{"formula": "IrI3", "sg": "C2/m", "xc": "r2SCAN+D4", "theoretical band gap [eV]": 1.46, "measured": "band gap 1.49 eV (powder, 295 K, diffuse reflectance)"}